crystal; space group; case; functional; electron affinity χ [eV]; experimental value
(010)-oriented cotunnite-type CaH₂ surface; -; film thickness 3.6 Å; r2SCAN meta-GGA; 1.6; -
rock-salt AgCl; Fm-3m; (110) surface, 3.9 Å film; DFT (PBEsol); 4.3; AgCl (Fm-3m): electron affinity 3 eV
Ge2SSe; P21/m; sheet, 2 layers; DFT-LDA; 3.8; -
TeSeO₆; C2; two-dimensional structure, 2L; PBE+D3(BJ); 6.9; -
ordered W₀.₅Mo₀.₅Te₂; Cm; two-dimensional structure, thickness 1 layer; rVV10; 3.9; -
InGaN2; Cm; (010) surface, 6.7 Å film; HSE06@PBE; 4.4; -
(001)-oriented rocksalt PbSe surface; Fm3̄m; film thickness 9.2 Å; r2SCAN+rVV10; 3.6; PbSe (Fm-3m): electron affinity 4.2 eV
2H-WS₂; P6₃/mmc; two-dimensional structure, 3L; rev-vdW-DF2; 4.2; WS2 (R3m): electron affinity 3.62 eV (film, 1 layer, inverse photoemission with UPS)
Ga2Te5; I4/m; (100) surface, 7.9 Å film; DFT (PBEsol); 4.2; -
HfO₂; -; (100)-oriented film, ~9 Å thick, outermost Hf replaced by Sn; DFT (PBE); 4.9; -
(112̄0)-oriented w-AlN surface; -; film thickness 9.4 Å; LAK; 2.6; AlN (wurtzite, P63mc): electron affinity 1.9 eV (298 K)
(110)-oriented zincblende Si₀.₅Ge₀.₅ surface; -; 3.9 Å thick hydrogen-passivated film; r2SCAN meta-GGA; 2.7; -